Calculated properties

barium yttrium silver telluride BaYAgTe3 [Cmcm, no. 63] by DFT-r2SCAN → volume 33 Å³/atom; vs experiment: volume = 31.42 Å³/atom (diffraction)
Sr2AlSbO6 [Fm-3m] by DFT-HSE06 → calculated least direct gap 4.13 eV
ruthenium bismuth antimonide Ru3BiSb5 [Pmn2_1, no. 31] by r²SCAN+rVV10 → energy of formation -0.2 eV/atom
Cu4Zn [Immm], no spin by DFT-r2SCAN → density 8.96 g/cm³, states at Fermi level 0.277 per eV per atom
AlSbO3(SeO3) [P3] by r²SCAN+D4 → net moment 0.0 μB/atom
CsCu2PaSe4 [C2/m] by an optimally tuned hybrid with spin-orbit coupling → calculated band gap 1.9 eV
Ge3Mo2O9 [P-1], (010) surface by r²SCAN+U → ionization energy 5.8 eV
Au2 Cl6 Te1 [C2/m, no. 12] by r²SCAN+rVV10 → energy of formation -0.5 eV/atom
As17 Si4 Sm18 [P-3m1, no. 164], wavelength: 633, thickness: 10 by r²SCAN, from the optical spectrum → plasma energy of the free electrons 1.90 eV
Na8Al6HSi6O26Br [P1], (1-10) surface by DFT-r2SCAN (remark: may be polar) → surface energy 1.2 J/m2
intermetallic Er2ScNi2 [R-3, no. 148] by DFT-r2SCAN → density 8.18 g/cm³, energy above competing phases 13 meV/atom, states at Fermi level 0.92 per eV per atom
terbium copper silicide TbCu2Si2 [I4/mmm, no. 139], (114) surface plane by DFT-r2SCAN → work function 4.0 eV
defect chalcopyrite zinc indium selenide by r²SCAN+rVV10 → bulk modulus 39 GPa
platinum arsenide Pt9As8 [Fm-3m, no. 225], (111) surface plane by r²SCAN+rVV10 → work function 4.8 eV
LaYRh2 [Amm2] by DFT-r2SCAN → energy of formation -0.8 eV/atom
NiAs-type BaO [P63/mmc] by DFT-r2SCAN → electrons' distance to the next band at their edge 2.42 eV, holes' least distance to the next band, among the states near their edge 0.00 eV, hole mass in the lightest direction 0.74 mₑ, hole mass in the heaviest direction 1.80 mₑ, distance from the holes' edge to the other spin's 0.00 eV, holes' distance to the next band at their edge 0.92 eV